Within r2SCAN, MnCu₆La₄S₁₀ in P1̄, no. 2 (remark: in its own antiferromagnetic order) is found to have a total magnetic moment per atom of 0.00 μB/atom.
D022 Ni₃V was studied in r2SCANh, where its total magnetic moment per atom equals 0.00 μB/atom.
Within PBEsol, corundum-type Ti₂O₃ in R3̄c, no. 167 is found to have a total magnetic moment per atom of 0.00 μB/atom.
Within PBE+D3, B2 IrZr is found to have a total magnetic moment per atom of 0.00 μB/atom.
columbite-type Nb₂NiO₆ was studied in RPBE, where its total magnetic moment per atom equals 0.22 μB/atom.
Within r2SCAN+D4, Fe2GeO4 in Fd-3m is found to have a total magnetic moment per atom of 1.14 μB/atom.
SnMnPd₂ in Fm3̄m, no. 225 was studied in rVV10, where its total magnetic moment per atom equals 1.03 μB/atom. In the lab, SnMnPd2 (Fm-3m) shows a saturation moment per atom of 1.058 μB (saturation magnetisation).
EuLiPSe₄ in Ama2, no. 40 was studied in LAK, where its total magnetic moment per atom equals 1.00 μB/atom.
Within vdW-DF2, Heusler FeCo₂Ge in Fm3̄m, no. 225 is found to have a total magnetic moment per atom of 1.43 μB/atom. In experiments on FeCo2Ge (Fm-3m), the saturation moment per atom is 1.48 μB (Heusler).
Within HSE06, L12 Rh₃Hf is found to have a total magnetic moment per atom of 0.00 μB/atom.
Within HSEsol, AgYbGe in P6̄2m, no. 189 is found to have a total magnetic moment per atom of 0.00 μB/atom.
Y5Sn3 in P63/mcm was studied in PBE+D3, where its total magnetic moment per atom equals 0.00 μB/atom.